DFT results

formula & space group & system & lab value & functional & calculated band gap [eV] \\
\hline
ZrSn$_2$PtSe$_8$ & C2/m, monoclinic & - & - & HSEsol & 0.67 \\
PdNi & R$\bar{3}$m, rhombohedral & +2% biaxial (0001) strain at constant perpendicular cell length & - & DFT-LDA & 0.00 \\
Ti$_2$HfMoC$_4$ & C2/m, monoclinic & +2.4% [010] uniaxial strain & - & DFT (PBEsol) & 0.00 \\
La3In4Ge & I4/mcm & +1.5% biaxial strain in the (110) plane, other dimensions held & - & DFT (PBEsol) & 0.00 \\
Pt & Fm$\bar{3}$m, cubic & +1.6% biaxial (001) strain at constant perpendicular cell length & unstrained Pt (Fm-3m): band gap 0 eV (a metal, no gap) & DFT (PBEsol) & 0.00 \\
ordered Mg$_{0.25}$Zn$_{0.75}$O & P3m1, trigonal & - & Mg0.25Zn0.75O (alloy, wurtzite, P63mc): band gap 3.8 eV (film, 300 K, optical absorption) & DFT (PBE) & 1.24 \\
GeZr3O8 & Pmmm & - & - & DFT (PBE) & 1.18 \\
CuGaAsBr & I2$_1$2$_1$2$_1$, orthorhombic & - & - & DFT (PBEsol) & 0.00 \\